DFT results

According to PBE, Ruddlesden-Popper Sr2HfO4 in I4/mmm (+1.6% biaxial strain in the (100) plane) has a cell length c of 13.03 Å, a D_calc of 6.230 g cm⁻³, a ⟨dNN⟩ of 2.193 Å, a shortest Sr–neighbor distance in the first coordination shell of 2.466 Å, a maximum first-shell Sr–neighbour separation r_max of 2.466 Å and a perpendicular strain ε⊥ along the (100) normal of -0.670 %.
According to PET-OMat-S (machine-learned potential), orthorhombic NbRuRhCo in Pmmm, #47 (remark: without LO-TO splitting) has a maximum zone-center phonon frequency (no LO-TO splitting) of 213 cm^-1.
At the PBE level, Pd2GeSi in Pmn21 (-0.75% uniaxial strain along [001]) shows a D(E) averaged from about 0.2 eV below to about 0.2 eV above EF of 0.263 states/eV per atom, an energy difference ΔE with respect to the unstrained lattice of 0.343 meV per atom and a uniaxial stress (+ tensile, − compressive) of -0.802 GPa.
According to HSE06, rhombohedral NiZrO3 in R3c, #161 has a calculated Eg^dir of 5.154 eV and a maximum local spin moment of 1.687 μB.
At the rev-vdW-DF2 level, orthorhombic WMo2ReS8 in Pmm2, #25 shows a volume per atom of 17.8 Å³/atom.
According to r²SCAN, TiTaSi2 in Pmm2 (on the lattice of TiMoSi2) has a D(E) averaged from about 0.2 eV below to about 0.2 eV above EF of 0.470 states/eV per atom and an avg. Fermi velocity vF of 5.405 10⁵ m/s.
According to rSCAN, Hf2Nb3C2N3 in C2/m (+4.5% shear strain between [010] and [100]) has a calculated bandgap of 0.00 eV.
At the LDA level, monoclinic ScAlN2 in C2/m, #12 (ε_biax = +3% in the (001) plane, all other strains zero) shows a calculated Eg^dir of 1.468 eV.
According to SCAN, tetragonal Sr2HfSnO6 in I4/m, #87 (remark: doubtful: it includes the strain energy of another functional's geometry) has a ΔEf of -3.16 eV per atom.
According to mBJ, Li2TaNbO6 in R3 has a calculated Eg^dir of 4.360 eV.
At the GFN1-xTB (tight binding) level, monoclinic Mo2CoS4 in C2/m, #12 ((001) biaxial strain, ε = +1%) shows a D(E) averaged from about 0.2 eV below to about 0.2 eV above EF of 0.806 states/eV per atom, an energy difference ΔE with respect to the unstrained lattice of 1.886 meV per atom and a mean in-plane stress σ∥ (positive = tensile) of 1.289 GPa.
At the AM05 level, rhombohedral CdZrO3 in R3c, #161 ((10-10) biaxial strain, ε = -0.5%) shows a volume per atom of 12.9 Å³/atom.
At the PBEsol level, BaCaC2O6 in R-3m shows a lowest optical phonon frequency at Γ (imaginary shown as negative) of -105.3 cm^-1, a mean electronic dielectric constant ε∞ of 2.848, a static refractive index n(0) averaged over directions of 1.688 and a birefringence (ne − no) of -0.202. In experiments on BaCaC2O6 (P21/m), the refractive index is 1.684 (at 589 nm, middle principal value, mineralogical optical data).
According to PBE, Ta4NbC5 in R-3m has a D(E) averaged from about 0.2 eV below to about 0.2 eV above EF of 0.354 states/eV per atom.
At the PBEsol level, TaVO4 in Cmmm (remark: not the ground state) shows a volume per atom of 10.8 Å³/atom.
According to PET-OMAD-S (machine-learned potential), hexagonal PtSi in P63/mmc, #194 has a volume per atom of 15.7 Å³/atom. When PtSi (Pnma) is measured, the volume is 14.95 Å³/atom (diffraction).
At the PBE+D3(BJ) level, AgGaSeTe in R3m shows a D_calc of 6.440 g cm⁻³, a ⟨dNN⟩ of 2.570 Å, a lattice constant a of 3.671 Å, a cell length c of 25.47 Å and an average nearest-neighbor distance at the 4-coordinate Ag site of 2.734 Å.
According to PBE, Cu3TeS3Cl in R3m (-1.6% biaxial strain in the (10-10) plane) (remark: doubtful) has a hole conductivity effective mass (directional harmonic mean) of 0.785 m_0.
According to r²SCAN+rVV10, SnGe2Sb2Se6 in R3m has a ΔEf of -0.24 eV per atom.
According to rSCAN, Sr4MoWCr2O12 in I4/mmm (remark: not the ground state; doubtful) has a magnetic moment per atom of 0.23 Bohr magnetons per atom.
At the PBE level, monoclinic RbTlBi2O4 in C2, #5 shows a hole conductivity effective mass (directional harmonic mean) of 1.606 m_0.
According to PBEsol, monoclinic Zn6WTeN8 in Pm, #6 (uniaxial strain ε = +2.4% along [001]) has a volume per atom of 12.4 Å³/atom.
At the MACE-MPA-0 (machine-learned potential) level, HfZrAlN3 in P3m1 shows a G_Hill of 106.4 GPa, an E_VRH of 275.6 GPa, a stiffness matrix element C11 of 378.5 GPa, a stiffness matrix element C12 of 164.2 GPa, a stiffness matrix element C13 of 128.4 GPa and a stiffness matrix element C33 of 412.6 GPa.
At the PBE level, cubic BaSiSO6 in F-43m, #216 shows a lowest optical phonon frequency at Γ (imaginary shown as negative) of -411.0 cm^-1.